Simulation summary

With WC, we obtain for Cr6C5 (C2/m, monoclinic) a theoretical bandgap energy of 0.0 eV.
With revPBE+D3(BJ), we obtain for Cu6Hg3As4S12 (R3, rhombohedral) (uniaxial [0001] strain of +1.5%, laterally clamped) a theoretical bandgap energy of 0.4 eV.
Calculations on WMoSe4 (P-6m2) (+2% biaxial strain in the (0001) plane, other dimensions held) with rev-vdW-DF2 yield a theoretical bandgap energy of 0.8 eV. Measurements on Mo0.5W0.5Se2 (monolayer, P63/mmc) find an optical gap of 1.65 eV (monolayer, 12 K, photoluminescence).
With HSE06@PBE, we obtain for InGa2AlS6 (R3) a theoretical bandgap energy of 2.0 eV.
Calculations on MnVC2 (P-6m2, hexagonal) with LDA yield a theoretical bandgap energy of 0.0 eV.
With r2SCAN, we obtain for YAlInN3 (P3m1) a theoretical bandgap energy of 2.0 eV.
With RPBE, we obtain for LiTaO3 (P4/mbm, tetragonal) a theoretical bandgap energy of 2.4 eV. When LiTaO3 (R3c) is measured, the band gap is 4.7 eV.
Calculations on zuktamrurite (FeP2) with LDA yield a theoretical bandgap energy of 0.3 eV. As measured, it has a band gap of 0.4 eV (C18).